Q: What does r²SCAN give for rhombohedral YAl₃O₆ (R3) (+1.6% uniaxial strain along [0001])?
A: The volume per atom is 9.7 Å3/atom.

Task: estimate the PBEsol result for monoclinic In₂Al₂S₅O (C2).
Answer: volume per atom 17.7 Å3/atom

Q: What does PBE give for cubic PbCl₂ (Fm3̄m)?
A: The volume per atom is 29.3 Å3/atom.
Experiment gives PbCl2 (Pnma) a volume of 25.91 Å³/atom (diffraction).

Q: What does PET-MAD-S 1.6 (machine-learned potential) give for rhombohedral ordered In₀.₂Ga₀.₄Al₀.₄N (R3m)?
A: The volume per atom is 11.8 Å3/atom.

Q: What does PBE give for trigonal ZrGeSi₂O₈ (P3)?
A: The volume per atom is 19.3 Å3/atom.

Task: estimate the PET-MAD-S 1.6 (machine-learned potential) result for tetragonal V₂Al₅ (P4/mbm) (-0.5% biaxial strain in the (001) plane).
Answer: volume per atom 15.2 Å3/atom

Q: What does r²SCAN give for orthorhombic SnMgSSe (Pmm2)?
A: The volume per atom is 23.8 Å3/atom.

Q: What does PET-MAD-S 1.6 (machine-learned potential) give for chalcopyrite CuGaTe₂ (I4̄2d) (-1.5% uniaxial strain along [001])?
A: The volume per atom is 27.3 Å3/atom.

Task: estimate the SevenNet-0+D3(BJ) (machine-learned potential) result for cubic ordered Ba₀.₅Sr₀.₅ZrO₃ (Fm3̄m).
Answer: volume per atom 14.9 Å3/atom

Task: estimate the PBE result for GeHf5N8 (I-4).
Answer: volume per atom 13.3 Å3/atom

Task: estimate the rVV10 result for hexagonal B₂NAs (P6̄m2).
Answer: volume per atom 13.9 Å3/atom

Q: What does rigid-ion Morse (force field) give for BaSrZrTiO6 (Pmm2) (remark: doubtful)?
A: The volume per atom is 13.5 Å3/atom.

Q: What does PBEsol give for PtNi3Si4 (R3)?
A: The volume per atom is 12.0 Å3/atom.

Task: estimate the GFN1-xTB (tight binding) result for willemite-II Si₃N₄ (I4̄3d) (at 20 GPa).
Answer: volume per atom 9.6 Å3/atom
In the lab, Si3N4 (P63/m) at ambient pressure shows a volume of 10.40 Å³/atom (295 K, diffraction).

Q: What does PBE give for orthorhombic Au₆SnSb (Pmm2)?
A: The volume per atom is 20.3 Å3/atom.

Q: What does rev-vdW-DF2 give for monoclinic NiAsSe₃ (C2/m) (-3.6% biaxial strain in the (001) plane)?
A: The volume per atom is 20.6 Å3/atom.

Q: What does WC give for trigonal ordered PbSe₀.₅Te₀.₅ (P3m1)?
A: The volume per atom is 38.5 Å3/atom.

Q: What does PET-OMat-S (machine-learned potential) give for cubic Laves phase YAl₂?
A: The volume per atom is 20.4 Å3/atom.

Task: estimate the PBE+D3(BJ) result for monoclinic NbSe₂Br₂ (C2/m) (+3.6% biaxial strain in the (001) plane).
Answer: volume per atom 26.5 Å3/atom
In experiments on unstrained NbSe2Br2 (C2/m), the volume is 25.58 Å³/atom (293 K, diffraction).

Q: What does PBE give for AgIn (P-6m2)?
A: The volume per atom is 21.3 Å3/atom.

Q: What does PET-OMAD-S (machine-learned potential) give for 2H-AlN?
A: The volume per atom is 10.5 Å3/atom.
Experiment gives it a volume of 10.43 Å³/atom (diffraction).

Task: estimate the SevenNet-0+D3(BJ) (machine-learned potential) result for monoclinic ordered Hf₀.₂₅Zr₀.₂₅Ti₀.₅O₂ (C2/m).
Answer: volume per atom 11.7 Å3/atom

Task: estimate the PBEsol result for 4H-BaRuO₃ (-1.5% biaxial strain in the (0001) plane).
Answer: volume per atom 13.0 Å3/atom
When unstrained BaRuO3 (R-3m) is measured, the volume is 13.78 Å³/atom (diffraction).

Task: estimate the r²SCAN result for hexagonal W₆MoN₇ (P6̄m2) (+2% biaxial strain in the (11-20) plane).
Answer: volume per atom 10.5 Å3/atom

Q: What does MEAM (force field) give for orthorhombic MnFe₄Co₃ (Cmm2)?
A: The volume per atom is 11.5 Å3/atom.

Task: estimate the r²SCAN result for tetragonal NbAg (P4/nmm) (+0.5% biaxial strain in the (001) plane).
Answer: volume per atom 18.0 Å3/atom

Q: What does PBE give for monoclinic ordered GaAs₀.₇₅Sb₀.₂₅ (Cm)?
A: The volume per atom is 25.5 Å3/atom.

Q: What does PBE give for tetragonal Mn₃Sn (I4/mmm)?
A: The volume per atom is 14.4 Å3/atom.
In experiments on Mn3Sn (P63/mmc), the volume is 15.77 Å³/atom (diffraction).

Task: estimate the SevenNet-l3i5 (machine-learned potential) result for rhombohedral CsInCl₄ (R3̄m).
Answer: volume per atom 32.1 Å3/atom

Q: What does PBEsol give for TaPt3 (Pmmn)?
A: The volume per atom is 15.4 Å3/atom.
When TaPt3 (Pmmn) is measured, the volume is 15.39 Å³/atom (diffraction).

Q: What does PBEsol give for hexagonal ZrNi₆Si₆ (P6/mmm) (+1.5% uniaxial strain along [0001])?
A: The volume per atom is 12.1 Å3/atom.

Task: estimate the PBE+D3(BJ) result for Al4TeSeS2 (P3m1).
Answer: volume per atom 24.3 Å3/atom